YbCuSi (P63/mmc): theory against experiment

Volume: calculated: DFT-r2SCAN 18.69 Å³/atom | measured: 17.60 Å³/atom (diffraction)